Crystal  Space group  Case  Functional  Remark  Result  experimental value
Ru6NbTa2Ti3  P4mm  Nb_Ti^{0} defect (site 1 of 3), simulation box of 24 atoms  TM  -  density of electronic states g(E) within roughly 0.4 eV on either side of the Fermi level 1.103 states/eV per atom  -
Nb3Si2  P4/mbm  Zn_Nb defect (6-fold site), sublattice concentration 1/18  GAM  -  density of electronic states g(E) within roughly 0.4 eV on either side of the Fermi level 0.521 states/eV per atom  -
ordered Hf1.5Zr0.5Au2In  Amm2  -  PBEsol  -  density of electronic states g(E) within roughly 0.4 eV on either side of the Fermi level 0.562 states/eV per atom; Voigt–Reuss–Hill shear modulus 63.32 GPa; aggregate Young's modulus Y (VRH) 166.0 GPa; Γ-point frequency of the computational cell's topmost phonon branch 206.0 cm⁻¹; energy of mixing ΔE_mix (reference states: Hf2Au2In and Zr2Au2In, both in space group P42/mnm) -0.352 meV atom⁻¹; Poisson's ratio from the Hill-averaged bulk and shear moduli 0.310  -
Ni3Pt3Hf2  P63/mmc  Y_Hf defect (site 2 of 2), sublattice concentration 1/12  SOGGA  -  density of electronic states g(E) within roughly 0.4 eV on either side of the Fermi level 0.386 states/eV per atom  -
Ti2IrRhCo2Al2  P-4m2  Cu substituting for Co (site 1 of 2), 1 in 8  BEEF-vdW  -  density of electronic states g(E) within roughly 0.4 eV on either side of the Fermi level 0.494 states/eV per atom; spin polarization near the Fermi level 35.46 %; total magnetization of the cell 5.988 Bohr magnetons; largest single-site spin moment (m_max) 0.985 Bohr magnetons  -
Sn3In3Ni5Rh  Pmm2  V_In^{0} defect (next to 3 In and 6 Ni), simulation box of 24 atoms  HSE06  -  density of electronic states g(E) within roughly 0.4 eV on either side of the Fermi level 0.390 states/eV per atom  -
L12 Rh3Ti  -  -  r2SCAN+rVV10  -  density of electronic states g(E) within roughly 0.4 eV on either side of the Fermi level 0.831 states/eV per atom  -
Nb14VSn  P4/mmm  Mo substituting for Nb (site 3 of 5), 1 in 28  PBEsol  -  density of electronic states g(E) within roughly 0.4 eV on either side of the Fermi level 1.107 states/eV per atom  -
Al3Cu2PdZr3  P31m  Zr_Cu^{0} defect, simulation box of 27 atoms  HISS  -  density of electronic states g(E) within roughly 0.4 eV on either side of the Fermi level 0.440 states/eV per atom  -
CoTiGe  Pnma  Ga_Ge defect, sublattice concentration 1/8  BEEF-vdW  -  density of electronic states g(E) within roughly 0.4 eV on either side of the Fermi level 0.801 states/eV per atom  -
CoSc2Mg  P4/mmm  -  HISS  doubtful: the average over energy may be far from the value at the Fermi level itself, and can even change the other way  density of electronic states g(E) within roughly 0.4 eV on either side of the Fermi level 0.275 states/eV per atom; spin polarization near the Fermi level 69.10 %  -
SnHgCu2S3Te  Cm  As_S defect (site 2 of 2), sublattice concentration 1/12  HSE06  -  density of electronic states g(E) within roughly 0.4 eV on either side of the Fermi level 0.208 states/eV per atom  -
NiTiSi4  C2/m  B_i^{0} defect, simulation box of 36 atoms  HISS  -  density of electronic states g(E) within roughly 0.4 eV on either side of the Fermi level 0.200 states/eV per atom  -
HfNi6Sb  P4/mmm  -  PBEsol  -  density of electronic states g(E) within roughly 0.4 eV on either side of the Fermi level 0.522 states/eV per atom  -
Ga2Cu2ScY  P-3m1  -  optPBE-vdW  -  density of electronic states g(E) within roughly 0.4 eV on either side of the Fermi level 0.580 states/eV per atom  -
Nb5Si4  P63/mcm  -  rev-vdW-DF2  -  density of electronic states g(E) within roughly 0.4 eV on either side of the Fermi level 0.546 states/eV per atom  -
Si2C  I-4m2  Ga substituting for Si (next to 4 C), 1 in 20  PBEsol  -  density of electronic states g(E) within roughly 0.4 eV on either side of the Fermi level 0.191 states/eV per atom  -
Ba2Ag4BiAs3  P-4m2  neutral Ag-on-As antisite (4-fold site), 30-atom cell  HSE06  -  density of electronic states g(E) within roughly 0.4 eV on either side of the Fermi level 0.232 states/eV per atom  -
Al2Zn13  R-3m  H_i^{0} defect, simulation box of 30 atoms  optPBE-vdW  -  density of electronic states g(E) within roughly 0.4 eV on either side of the Fermi level 0.278 states/eV per atom  -
CoHf6Se2  P31m  Te_Se defect, sublattice concentration 1/6  PBEsol  -  density of electronic states g(E) within roughly 0.4 eV on either side of the Fermi level 0.606 states/eV per atom  -
IrZr6Sb2  P-62m  -  HSE06  -  density of electronic states g(E) within roughly 0.4 eV on either side of the Fermi level 0.556 states/eV per atom; Voigt–Reuss–Hill shear modulus 72.89 GPa; aggregate Young's modulus Y (VRH) 183.9 GPa; elastic tensor component C11 224.3 GPa; elastic tensor component C12 96.59 GPa; elastic tensor component C13 80.57 GPa  -
BiNb3  Pm-3n  Pb_Bi defect, sublattice concentration 1/8  optPBE-vdW  -  density of electronic states g(E) within roughly 0.4 eV on either side of the Fermi level 0.832 states/eV per atom  -
Ir6Hf5Mg  C2/m  Ru_Ir defect (next to 6 Hf, 4 Ir and 2 Mg), sublattice concentration 1/12  LDA  -  density of electronic states g(E) within roughly 0.4 eV on either side of the Fermi level 0.587 states/eV per atom  -
MnBa3Sb2O9  P-3m1  -  PBEsol  -  density of electronic states g(E) within roughly 0.4 eV on either side of the Fermi level 0.132 states/eV per atom; spin polarization near the Fermi level 49.12 %; largest single-site spin moment (m_max) 3.927 Bohr magnetons  MnBa3Sb2O9 (C2/c): ordered moment = 4.08 μB (for Mn, 2.3 K, powder neutron diffraction)